Computed values

At the r²SCAN shifted to the HSE06 gap level, BaTiN2 (#129) shows a zero-frequency electronic refractive index of 2.66, an electronic part of the relative permittivity (εel) of 7.08, a refractive index n (λ = 589 nm) of 2.99, a zero-frequency electronic birefringence Δn(0) of 0.048, a birefringence Δn at 589 nm of 0.143 and a direct-transition absorption onset at α = 1 × 10⁴ cm⁻¹ of 1.99 eV. At the r²SCAN level, Cu3V4Se8 (Cm) shows a density of electronic states at εF of 0.20 per eV per atom. At the r²SCAN level, LaRh3As2 (C2/m) shows a free-carrier plasma frequency of 2.04 eV, a Fermi velocity vF (rms) of 2.91 ×10⁵ m/s, a ρ0λ product of 38.2 ×10⁻¹⁶ Ω m², a smallest principal plasma frequency of 1.25 eV, a maximum Drude plasma frequency of 2.43 eV and a ρ × λ (best axis) of 29.2 ×10⁻¹⁶ Ω m². At the HSE level, C12H16N2O5 (#2) shows a calculated energy gap of 4.44 eV. At the r²SCAN level, LaGaZrO5 (#15) shows a me* of 0.67 m₀. According to r²SCAN, Rh4ZnGe2 (P4/mmm) has a L* value of 75, an a* coordinate in CIELAB color space of 0.00, a CIELAB b* of 2 and a chroma (C*ab) of 2. At the r²SCAN+rVV10 level, Pb2GeS4 (P21/c) shows an average volume per atom of 25.5 A^3/atom. In the lab, it shows a volume of 25.22 Å³/atom (diffraction). According to r²SCAN, FeNi6Pd (P4/mmm) has a mean imaginary dielectric constant ε₂ due to interband transitions at wavelengths of 800 to 2500 nm of 42. At the r²SCAN level, HfZrTiPd4As4 (Pm) shows a dNN(Pd–As) of 2.47 Å, a dNN(Hf–As) of 2.63 Å, a dNN(Ti–As) of 2.70 Å and a dNN(Zr–As) of 2.72 Å. At the r²SCAN level, MgCuIn3 (#14) shows a density of electronic states at εF of 0.30 per eV per atom. According to r²SCAN, Ca2LaAu6 (#191) has a volume-normalized absorption cross section of a small nanosphere in water (400–700 nm) of 27 μm²/μm³ and a volume-normalized absorption cross section of a small nanosphere in water (700–1350 nm) of 9.9 μm²/μm³. According to r²SCAN, beryllium diphosphide (BeP2) (#15) has an effective electron mass at 3° to the ab-plane normal of 0.39 m₀, an electron effective mass me* along the b direction of 0.49 m₀ and a me* at 3° from a of 0.56 m₀.